We ran GGA-PBEsol on Ga4PAs2Sb (I-4) and found that its vt (polycrystal) is 2.830 km s⁻¹ and its elastic Debye temperature θD is 327.2 K. We ran PET-MAD-S 1.6 (machine-learned potential) on AlAsBGaInN3 (P1) and found that its vt (polycrystal) is 3.732 km s⁻¹ and its elastic Debye temperature θD is 531.8 K. When BrF2IO2Sn4 (Cmm2) is calculated with GGA-PBEsol, the vt (polycrystal) is 1.686 km s⁻¹ and the elastic Debye temperature θD is 204.6 K. When CsH8Pd2Rb3 (P-4) is calculated with MACE-MPA-0 (machine-learned potential), the vt (polycrystal) is 1.323 km s⁻¹ and the elastic Debye temperature θD is 157.3 K. When Al3Co2Mn (P4/mmm) is calculated with r²SCAN (remark: doubtful), the vt (polycrystal) is 4.191 km s⁻¹ and the elastic Debye temperature θD is 599.7 K. We ran PET-OMat-S (machine-learned potential) on Ba2Y2Zn3Ag5 (P1) and found that its vt (polycrystal) is 1.544 km s⁻¹ and its elastic Debye temperature θD is 175.3 K. We ran HISS on ReRh2 (Immm) and found that its vt (polycrystal) is 3.614 km s⁻¹ and its elastic Debye temperature θD is 501.8 K. We ran GGA-PBEsol on BrCIN2Sr2 (Cm) and found that its vt (polycrystal) is 1.721 km s⁻¹ and its elastic Debye temperature θD is 197.0 K. When RuNiGaMg (Pmmm) is calculated with HSE06, the vt (polycrystal) is 3.383 km s⁻¹ and the elastic Debye temperature θD is 472.4 K. We ran GGA-PBEsol on Al3Ga5P8 (P3m1) and found that its vt (polycrystal) is 3.748 km s⁻¹ and its elastic Debye temperature θD is 455.1 K. When CsCl-type RbI (Pm-3m) is calculated with GGA-PBEsol, the vt (polycrystal) is 1.352 km s⁻¹ and the elastic Debye temperature θD is 129.4 K. Experimentally, RbI (Fm-3m) has a transverse speed of sound of 1.2 km/s (at 298 K) and a Debye temperature of 103 K. When MgCd3SeS3 (Amm2) is calculated with LDA, the vt (polycrystal) is 1.959 km s⁻¹ and the elastic Debye temperature θD is 227.5 K. We ran SevenNet-l3i5 (machine-learned potential) on Ga2Gd3Ir6Y (R3m) and found that its vt (polycrystal) is 1.731 km s⁻¹ and its elastic Debye temperature θD is 220.8 K. We ran r²SCAN on CaMgTe2 (P4/mmm) and found that its vt (polycrystal) is 2.523 km s⁻¹ and its elastic Debye temperature θD is 268.8 K. We ran r²SCAN on AsMgPSi (I212121) and found that its vt (polycrystal) is 3.442 km s⁻¹ and its elastic Debye temperature θD is 407.9 K. We ran GGA-PBEsol on CsRb5Au4I2 (C2) and found that its vt (polycrystal) is 0.979 km s⁻¹ and its elastic Debye temperature θD is 92.11 K.